First-principles data

* Cs2SrFeZr2F14 in Amm2: r2SCAN+U (remark: the magnetic order is undecided) magnetic moment per atom 0.20 μB per atom
* cesium hexachlorotantalate in P312, no. 149: HSE06 computed direct gap Eg^dir 4.22 eV
* ordered In₀.₅Ga₀.₅Se in Pm, no. 6: r²SCAN r2SCAN electronic dielectric constant 7.07
* Mn1 O7 V2 in C2, no. 5: PET-OMat, harmonic, on a structure that the potential relaxed and DFT didn't minimum optical mode frequency at Γ from a machine-learning force field (MLFF, imaginary modes negative) 116 cm^-1, maximum phonon frequency at Γ from a machine-learned interatomic potential (no NAC) 878 cm^-1, lowest phonon frequency at cell-doubling wavevectors from a machine-learning potential (negative if imaginary) 57 cm^-1, most negative phonon frequency (MLIP, 0 if no imaginary modes) 0 cm^-1, highest phonon frequency from a machine-learned interatomic potential 941 cm^-1, first moment of the normalised phonon DOS from a machine-learned potential 396 cm^-1
* As2 Ge1 Te4 in R3̄m, no. 166: r²SCAN ρ_calc 6.07 g/cm³, energy above the lowest-energy combination of other phases 47 meV/atom, cohesive energy 2.65 eV/atom [experiment: density = 6.26 g/cm³ (trigonal, X-ray density)]
* LaEuFe2O6 in Pmn21: r2SCAN+U largest atomic magnetic moment 6.00 Bohr magnetons, magnetization 0.59 T, energy of the lowest non-ferromagnetic order relative to the ferromagnetic state -138 meV per magnetic atom
* Cl6 Cs3 In1 in P2₁/c, no. 14: DD-RSH-CAM with spin-orbit coupling computed difference between the lowest direct and fundamental band gaps (E_dir − Eg) in DD-RSH-CAM 0.14 eV
* Ge1 Ni1 Ti1 in Pnma, no. 62: HSE06 computed bandgap 0.00 eV
* Sm4Tl3Si2 in Cmmm: the Hubbard-I limit (on PBEsol, with multiplets scaled to measurement) f-ion oxidation state (Hubbard-I) 3, valence-band-to-f charge-transfer energy in the Hubbard-I approximation 0.9 eV
* α-SnS in Pnma: r²SCAN ρ_calc 4.90 g/cm³, energy above the lowest-energy combination of other phases -79 meV/atom, cohesive energy 3.60 eV/atom [experiment: density = 5.22 g/cm³ (orthorhombic, 298 K), cohesive energy = 682 kJ/mol, or 3.53 eV per atom (heats of formation)]
* Al2 Mg1 Se4 in P3m1, no. 156: HSEsol volume 23.2 Å³/atom
* MnPoF6 in Fm-3m: PBE+U largest atomic magnetic moment 4.27 Bohr magnetons, magnetization 0.00 T, energy of the lowest non-ferromagnetic order relative to the ferromagnetic state -3 meV per magnetic atom
* Gd1 La1 O6 Sc2 in Pmn2₁, no. 31: PBE volume 13.2 Å³/atom
* NaFe3O6 in R3: r²SCAN ρ_calc 4.75 g/cm³, energy above the lowest-energy combination of other phases 59 meV/atom, cohesive energy 4.75 eV/atom
* Ga2 La1 Rh3 in P6/mmm, no. 191: PBEsol volume 17.1 Å³/atom
* Br1 La2 Pb1 in R3̄m, no. 166: PBE formation energy from the elements -1.01 eV/atom